{"formula": "NiPd5Ge3", "sg": "Amm2", "xc": "r²SCAN", "length of lattice vector a [Å]": 3.529, "unit-cell edge length b [Å]": 11.44, "c-axis lattice parameter [Å]": 6.487, "ρ [g/cm³]": 10.25, "average nearest-neighbor distance [Å]": 2.463, "shortest bond length from Ni to its first coordination sphere [Å]": 2.385}
{"formula": "Zr3Si5C8", "sg": "P-4", "xc": "r²SCAN", "length of lattice vector a [Å]": 4.690, "c-axis lattice parameter [Å]": 9.044, "ρ [g/cm³]": 4.258, "average nearest-neighbor distance [Å]": 1.957}
{"formula": "eta2-CuAl", "sg": "C2/m", "observed": "density = 5.31 g/cm³ (η)", "xc": "LDA", "length of lattice vector a [Å]": 11.85, "unit-cell edge length b [Å]": 4.023, "c-axis lattice parameter [Å]": 6.780, "ρ [g/cm³]": 5.673, "average nearest-neighbor distance [Å]": 2.422, "β angle of the conventional unit cell [°]": 124.9}
{"formula": "Cd3SeTe2", "sg": "Imm2", "case": "-1.5% biaxial strain in the (010) plane", "xc": "r²SCAN", "length of lattice vector a [Å]": 4.476, "unit-cell edge length b [Å]": 13.83, "c-axis lattice parameter [Å]": 6.304, "ρ [g/cm³]": 5.715, "average nearest-neighbor distance [Å]": 2.709, "shortest bond length from Se to its first coordination sphere [Å]": 2.655}
{"formula": "NaN3", "sg": "C2/m", "case": "at 4.5 GPa", "observed": "NaN3 (C2/m): a = 6.211, b = 3.658, c = 5.323 Å (on the paper's own axes); NaN3 (F5_1, trigonal, R-3m) at ambient pressure: density = 1.846 g/cm³", "xc": "PBEsol", "length of lattice vector a [Å]": 5.670, "unit-cell edge length b [Å]": 3.502, "c-axis lattice parameter [Å]": 4.952, "ρ [g/cm³]": 2.228, "average nearest-neighbor distance [Å]": 1.472, "shortest bond length from Na to its first coordination sphere [Å]": 2.352}
{"formula": "NbTiCrN3", "sg": "P3m1", "case": "-1% biaxial strain in the (0001) plane", "xc": "PBE", "length of lattice vector a [Å]": 3.000, "c-axis lattice parameter [Å]": 14.83, "ρ [g/cm³]": 6.745, "average nearest-neighbor distance [Å]": 2.108, "shortest bond length from Cr to its first coordination sphere [Å]": 2.057, "longest Cr bond length in the first coordination shell [Å]": 2.095}
{"formula": "AlPS4", "sg": "I222", "xc": "r2SCAN+D3(BJ)", "length of lattice vector a [Å]": 5.612, "unit-cell edge length b [Å]": 5.633, "c-axis lattice parameter [Å]": 9.177, "ρ [g/cm³]": 2.131, "average nearest-neighbor distance [Å]": 2.083, "shortest bond length from S to its first coordination sphere [Å]": 2.050}
{"formula": "MoW2NbSi8", "sg": "Cmmm", "case": "-3% biaxial strain in the (100) plane", "xc": "r²SCAN", "length of lattice vector a [Å]": 4.607, "unit-cell edge length b [Å]": 7.660, "c-axis lattice parameter [Å]": 8.845, "ρ [g/cm³]": 8.312, "average nearest-neighbor distance [Å]": 2.543, "shortest bond length from Si to its first coordination sphere [Å]": 2.537}